Calculated properties

Compound & Symmetry & Case & Method & Volume [Å³ per atom] & observed \\
\hline
SiZrO4 & Cmmm & at 3 GPa & rigid-ion Morse (force field) & 10.4 & SiZrO4 (I41/amd) at ambient pressure: volume 10.93 Å³/atom (diffraction) \\